Calculations on BaMg2Bi2 (P-3m1) (+3% biaxial strain in the (0001) plane, other dimensions held) with DFT (PBE) (remark: doubtful) yield a computed band gap of 0.33 eV.
Calculations on Sb2S3 (antimony sulfide) (No. 12) (-3% biaxial strain in the (001) plane) with PBE+D3(BJ) yield a computed band gap of 0.80 eV. As measured, unstrained Sb2S3 (orthorhombic, Pnma) has a band gap of 1.7 eV (300 K).
With GW (G0W0 from PBE), we obtain for SiGe (Imm2) a computed band gap of 0.99 eV. Experimentally, Si0.5Ge0.5 (alloy, amorphous) has an optical gap of 1.45 eV (film, hydrogenated a-Si,Ge:H, about 50 at.% Ge, glow discharge, Tauc plot).
Calculations on TiTa2NbN4 (P2/m) with rSCAN yield a computed band gap of 0.00 eV.
With DFT-LDA, we obtain for HgIn2Te4 (C2) a computed band gap of 0.44 eV. In experiments on HgIn2Te4 (defect chalcopyrite (uncertain), I-4), the band gap is 0.86 eV (298 K).
With PBE+D4, we obtain for AlGaO3 (No. 8) a computed band gap of 3.02 eV. Experimentally, AlGaO3 (alloy, R-3c) has a band gap of 6.45 eV (film, XPS energy-loss onset).
Calculations on Mg8S4Se3Te (No. 156) (+2.25% biaxial strain in the (0001) plane) with HSE06@PBE yield a computed band gap of 2.13 eV.
Calculations on Cs2AgSbI6 (cesium silver antimony iodide) (No. 123) (+3.6% biaxial strain in the (100) plane) with DFT (PBEsol) yield a computed band gap of 0.00 eV.
With PBE0@PBE, we obtain for NaHSO4 (P21/c) a computed band gap of 8.55 eV.
Calculations on SrSnO3 (strontium stannate) (No. 221) (on the lattice of SrRuO3) with vdW-DF-C09 yield a computed band gap of 2.49 eV. In experiments on unstrained SrSnO3 (Pnma), the band gap is 4.16 eV.
With DFT (PBEsol), we obtain for CrAu4 (I4/m) (on the lattice of TiAu4) a computed band gap of 0.00 eV.
Calculations on SiC (silicon carbide) (No. 6) (on the lattice of GeC) with DFT (r2SCAN) yield a computed band gap of 0.00 eV. In the lab, unstrained SiC (4H, P63mc) shows a band gap of 3.26 eV (300 K).